First-principles data

- SrGa4Ge3 in P4/mmm: rev-vdW-DF2 density of states within about 0.2 eV of the Fermi level 0.461 states/eV per atom
- barium tantalum oxide (BaTa₄O₆) in #123: MACE-MPA-0 (machine-learned potential) lowest optical phonon at the zone centre (negative if imaginary) 62.65 cm⁻¹
- Mn5Pt4Au in P4/mmm, spins alternating (100) planes: DFT-r2SCAN volume 15.1 Å³ per atom
- C₁₆H₂₀S₂ in #2: r2SCAN+D3(BJ) lowest optical phonon at the zone centre (negative if imaginary) 48.49 cm⁻¹
- yttrium tungsten oxide (Y₆WO₁₂) in #148, under uniaxial strain of -1% in the [0001] direction: DFT-r2SCAN (remark: doubtful) hole mass (harmonic mean over directions) 2.186 m_e
- Ta-Rh-Cu-Ni compound TaRhCu₂Ni₂ in #44: HISS density of states within about 0.2 eV of the Fermi level 0.414 states/eV per atom
- wolframite indium orthotantalate in #13, (010) in-plane biaxial strain of +2%: DD-RSH-CAM calculated smallest direct gap 6.182 eV, median energy of the optical transitions 10.66 eV
- aluminium nitride (AlN), sheared by +1.5% between the [11̄00] and [112̄0] axes: PET-OMAD-S (machine-learned potential) energy relative to the unstrained cell 0.895 meV/atom, shear stress 1.804 GPa
- lanthanum(III) fluoride (LaF₃) in #59: DFT-HSE06 calculated band gap 9.25 eV [observed: LaF3 (P-3c1): band gap 9.7 eV]
- manganese aluminum germanide (MnAl₂Ge) in #63: optB86b-vdW calculated band gap 0.00 eV
- Cd3Zn3S2Se4 in Cm: MACE-MPA-0 (machine-learned potential) volume 25.6 Å³ per atom
- ZrS3 in Cmcm: DFT (LDA) hole mass (harmonic mean over directions) 1.085 m_e [observed: ZrS3 (P21/m): hole mass 0.87 m_e (along b, nano-ARPES)]
- lithium strontium gold oxide (LiSr₂AuO₄) in #123, (001) in-plane biaxial strain of -2%: DFT-r2SCAN (remark: doubtful) mean electron mass 1.14 electron masses
- Ba2PH in P4/nmm: r2SCANh calculated band gap 1.45 eV
- titanium lead silicide (Ti₅PbSi₂) in #140: DFT-PBEsol density of states within about 0.4 eV of the Fermi level 1.128 states/eV per atom
- ScHSSe in Cmc21, +2% biaxial strain in the (010) plane: DFT (LDA) (remark: doubtful) hole mass (harmonic mean over directions) 0.491 m_e